C<sub>4</sub>H<sub>9</sub>NSe<sub>3</sub> (space group P2<sub>1</sub>2<sub>1</sub>2<sub>1</sub>) by DD-PBE0 → theoretical E<sub>g</sub> (direct) 2.789 eV
Ba<sub>2</sub>Sr<sub>2</sub>LiZn (space group Amm2) by PBEsol → density of states within about 0.2 eV of the Fermi energy 1.077 states/eV per atom
Hf2ReMn3 (space group R-3m) by MACE-MPA-0 (machine-learned potential) → average volume per atom 15 A^3/atom
MgCdZn2O4 (space group Pm), +2% biaxial strain in the (010) plane, other dimensions held by PBEsol → lowest zone-centre optic mode frequency (negative when imaginary) 70.71 1/cm
montroydite (HgO), -2.4% [010] uniaxial strain by r²SCAN+D3(BJ) → unit cell dimension a 6.717 Å, lattice constant b 5.360 Å, c-axis lattice parameter 3.558 Å, calculated density 11.23 g/cc, average nearest-neighbor distance 2.060 Å, shortest O–X distance (X in the first shell) 2.060 Å [expt.: HgO (Pnma): a = 6.612, b = 5.52, c = 3.521 Å (on the paper's own axes); unstrained HgO (red, orthorhombic, Pnma): density 11.1 g/cm³ (298 K)]
SnSi<sub>5</sub>N<sub>8</sub> (space group Pm) by PET-OMat-S (machine-learned potential) → ΔE<sub>f</sub> -0.8 eV atom⁻¹
AgInSeTe (space group R3m) by PBEsol → ΔE<sub>f</sub> -0.2 eV atom⁻¹
Sc<sub>5</sub>PdGe<sub>4</sub> (space group P4/mmm) by PBEsol → calculated density 5.728 g/cc, average nearest-neighbor distance 2.872 Å, unit cell dimension a 3.102 Å, c-axis lattice parameter 18.73 Å, average first-shell bond length around the Ge site 3.014 Å
C6H8As2O4 (space group P21/c) by HSE06+D3(BJ) → density of states within about 0.4 eV of the Fermi energy 0.029 states/eV per atom
Ta4ReTe10 (space group Cm), +1% biaxial strain in the (001) plane by optPBE-vdW → density of states within about 0.4 eV of the Fermi energy 0.534 states/eV per atom
Mg6SSeTe4 (space group P3m1, trigonal), +3.38% shear, axes [0001] and [11-20] by PBEsol+D3 → directionally averaged hole effective mass (harmonic mean) 0.547 m_0
Li<sub>2</sub>InGaS<sub>4</sub> (space group I-42m) by PBEsol → extinction coefficient k at 193 nm 1.757
FeCoNi3 (space group Cmcm) by PBEsol+DMFT → largest paramagnetic-state d-shell local moment at long times 2.362 μ_B, largest instantaneous d-shell magnetic moment 2.649 μ_B
Mg<sub>2</sub>Cd<sub>3</sub>SSe<sub>4</sub> (space group Imm2) by PBEsol (remark: doubtful) → ε(0) 9
GaAl<sub>3</sub>B<sub>2</sub>N<sub>6</sub> (space group P3m1) by PET-OMat-S (machine-learned potential) (remark: without LO-TO splitting) → top zone-centre optical mode 1147 1/cm
AuBiF<sub>6</sub> (space group Fm-3m) by HSE06 → theoretical energy gap 0.0 eV
Cu<sub>2</sub>VTe<sub>3</sub>Se (space group Cm) by rev-vdW-DF2 → ΔE<sub>f</sub> -0.2 eV atom⁻¹
Pt<sub>5</sub>PdS<sub>12</sub> (space group C2/m), +1.6% [100] uniaxial strain by PET-MAD-S 1.6+D3(BJ) (machine-learned potential) → energy difference ΔE with respect to the unstrained lattice 1.869 meV per atom, σ (uniaxial, tension positive) 2.016 GPa
Ag7Al (space group Pmmm) by LAK → density of states within about 0.2 eV of the Fermi energy 0.278 states/eV per atom
CrAl<sub>3</sub> (space group I4/mmm), -1% [001] uniaxial strain by LDA (remark: not the ground state) → density of states within about 0.2 eV of the Fermi energy 0.618 states/eV per atom, spin polarization near E<sub>F</sub> 29.44 %, highest spin magnetic moment among all atomic sites 1.722 μ_B, MCA energy (positive for easy-axis anisotropy) 0.013 meV per atom, uniaxial magnetocrystalline anisotropy constant K<sub>u</sub> (positive for easy axis) 0.157 MJ/m³, orbital magnetic moment μ<sub>L</sub> of the most magnetic species 0.003 μ_B
VNi (space group Pmma) by MEAM (force field) (remark: without LO-TO splitting) → top zone-centre optical mode 392 1/cm
La<sub>2</sub>Si<sub>2</sub>O<sub>7</sub> (space group P2<sub>1</sub>) by SevenNet-0 (machine-learned potential) (remark: without LO-TO splitting) → top zone-centre optical mode 892 1/cm
NiV<sub>2</sub>Si<sub>2</sub> (space group P4/mbm) by SevenNet-0 (machine-learned potential) → incompressibility 209 GPa
CuBiSb (space group I4mm) by rVV10 → ΔE<sub>f</sub> 0.2 eV atom⁻¹